First-principles data

Stillinger-Weber (force field) run on ZnS in P3m1, #156, strained +1.8% in shear between [0001] and [1-100] finished: elastic strain energy = 0.412 meV atom⁻¹, shearing stress = 0.376 GPa
r²SCAN run on Sc₂Ni₅RhB₄ in Cmmm, #65 finished: V/N = 10.7 Å³ per atom
PBEsol run on TiNbAl in Imm2, #44 finished: νH = 0.310, polycrystalline longitudinal sound velocity = 6.295 km s⁻¹, transverse acoustic velocity vT in polycrystalline form = 3.301 km s⁻¹, Debye temperature ΘD from the average sound velocity = 431.4 K
HSE06 run on HfNb₂Au₉ in P-3m1, #164 (remark: doubtful: a missing or small moment may come from starting with too little spin, or none) finished: softest optical mode frequency at q = 0 (negative if unstable) = -55.91 cm-1
r²SCAN run on TiRhCuSi₂ in I-4m2, #119 finished: volumetric mass density = 6.439 g/cc, average nearest-neighbor distance = 2.407 Å, cell length a = 3.653 Å, unit-cell parameter c = 10.46 Å, mean distance between the titanium site and the 16 closest atoms = 3.003 Å
PBEsol run on MgTe in Fm-3m finished: V/N = 25.8 Å³ per atom; vs lab value: MgTe (P63mc): volume 32.42 Å³/atom (diffraction)
r²SCAN run on AgCd₂GaSe₄ in I-42m, #121 (remark: without LO-TO splitting) finished: highest optical phonon frequency at Γ = 236 cm-1
rVV10 run on SnSe in P3m1 (remark: doubtful: it relaxed to a cell whose proportions differ from the given one's by over 8%; without LO-TO splitting) finished: highest optical phonon frequency at Γ = 163 cm-1
r²SCAN run on Sn₄S₂SeTe in P4mm, #99 finished: volumetric mass density = 5.544 g/cc, average nearest-neighbor distance = 2.774 Å, cell length a = 4.270 Å, unit-cell parameter c = 12.24 Å, mean distance between the tin site and the 6 closest atoms = 3.045 Å
r2SCAN50 run on Ba2Ag5LaSe5S in Cm, +1% biaxial strain in the (010) plane, other dimensions held finished: calculated energy band gap = 4.43 eV
HSE06 run on Zr₂GaSb₃ in P-4m2, #115, strained +1.2% in shear between [100] and [001] finished: calculated energy band gap = 0.00 eV
PBEsol run on YGaSi₂O₇ in C2, #5 finished: V/N = 11.4 Å³ per atom
r²SCAN run on Ba₂AgCuTe₂F₂ in P-4m2, #115, under 4 GPa finished: ΔV/V0 = -7.015 %
PET-MAD-S 1.6 (machine-learned potential) run on BaMg4Ga2Si in P4/mmm finished: elastic stiffness c44 = 36.01 GPa, νH = 0.220, polycrystalline longitudinal sound velocity = 5.010 km s⁻¹, transverse acoustic velocity vT in polycrystalline form = 3.002 km s⁻¹, Debye temperature ΘD from the average sound velocity = 343.0 K
mBEEF run on SrRuO3 in I4/mcm, +1% uniaxial strain along [001] finished: DOS near EF (about ±0.2 eV) = 0.245 states/eV per atom, electron spin polarization in an energy window around EF = -96.43 %, maximum atom-resolved spin moment = 1.406 Bohr magnetons, elastic strain energy = 0.699 meV atom⁻¹, axial stress under uniaxial loading (tensile positive) = 2.258 GPa; vs lab value: unstrained SrRuO3 (perovskite, Pnma): ordered moment 1.4 μB (for Ru, neutron diffraction)
HSE06 run on TiSe in P63/mmc, +1% uniaxial strain along [0001] finished: V/N = 16.7 Å³ per atom; vs lab value: unstrained TiSe (P63/mmc): volume 17.06 Å³/atom (diffraction)
PBEsol run on Ca₃MoO₆ in R3, #146 finished: elastic stiffness c33 = 137.3 GPa, elastic stiffness c44 = 53.47 GPa, νH = 0.297, polycrystalline longitudinal sound velocity = 6.818 km s⁻¹, transverse acoustic velocity vT in polycrystalline form = 3.660 km s⁻¹, Debye temperature ΘD from the average sound velocity = 516.3 K
optPBE-vdW run on HfSn₂GeO₈ in Cmm2, #35 finished: enthalpy of formation = -2.26 eV per atom
HSE06 run on ZnAlPSe in R3m, #160, +2.4% equibiaxial strain in (0001), other strain components zero finished: calculated direct gap Eg,dir = 2.828 eV
r²SCAN run on NaBaAgPbSe4 in I-4 finished: V/N = 29.9 Å³ per atom
r2SCAN+SOC run on LaHg₃Al in I4mm, #107 finished: enthalpy of formation = -0.49 eV per atom
PBEsol+DMFT run on TiTaN in P4/mmm, #123 finished: largest local d moment surviving at long times in the paramagnet = 0.055 Bohr magnetons, max. instantaneous d moment = 1.454 Bohr magnetons, effective mass enhancement = 1.078
HSE06+D3 run on NOIF₄ in I4cm, #108, under 3 GPa (remark: doubtful: two programs disagree under rVV10) finished: unit-cell parameter c = 10.66 Å
PBEsol run on ordered In₀.₂₅Ga₀.₇₅As in Pm, #6 finished: enthalpy of formation = -0.26 eV per atom